Computed values

Stillinger-Weber (force field) gives Zn4Se2TeS (Amm2) an energy relative to the I-42m order of 19.83 meV/atom.

non-SCC DFTB (tight binding) gives SiC (P3m1) a volume of 10.9 Å³ per atom. When SiC (24-layer polytype, R3m) is measured, the volume is 10.37 Å³/atom (diffraction).

SevenNet-0 (machine-learned potential) predicts that AsSbO4 (Pnna) has a formation energy of -1.28 eV per atom.

DFT-PBEsol gives Ta5HfC3Si3 (Cm) a mean distance from the Hf site to its 2 nearest neighbours of 2.196 Å.

DFT-PBE predicts that Sn3As2 (tin arsenide) (Pn-3m) (at the lattice parameters of Zn3As2) has a density of states within about 0.2 eV of the Fermi level of 0.296 states/eV per atom.

DFT-PBEsol predicts that intermetallic Ca3In (Fm-3m) (+0.75% biaxial strain parallel to (111)) (remark: without LO-TO splitting) has a highest zone-center phonon of 186 cm⁻¹.

RPBE gives cubic AlP a volume of 21.2 Å³ per atom.

PET-OMAD-S (machine-learned potential) gives PbHgSTe (Pmm2) a lowest optical phonon at the zone centre (negative if imaginary) of 34.32 cm⁻¹.